Simulation summary

1T-VTe2 (space group P-3m1), +1.5% biaxial strain in the (0001) plane
functional: DFT (LDA)
remark: doubtful
volume: 23 Å³ per atom
experiment: unstrained VTe2 (C2/m): volume = 24.47 Å³/atom (diffraction)

Ag₂CuInS₄ (space group #39)
functional: DFT-PBEsol
volume: 21 Å³ per atom

TiMoS₄ (space group #187)
functional: r²SCAN+D3(BJ)
density of states within about 0.2 eV of the Fermi level: 0.268 states/eV per atom

SiSn (space group #164), -2% [112̄0] uniaxial strain
functional: DFT-HSE06
mean transverse strain: 0.409 %

Nb₅Ir₇ (space group #25), biaxial ε∥ = +2.4%, (001) plane
functional: DFT-PBEsol
volume: 16 Å³ per atom

CeNi (space group Cmcm)
functional: DFT-r2SCAN
volume: 20 Å³ per atom

Na₂CdSiSeS₃ (space group #35)
functional: DFT-HSE06
formation energy: -0.9 eV per atom

MoWC₂ (space group #187)
functional: DFT (LDA)
formation energy: -0.2 eV per atom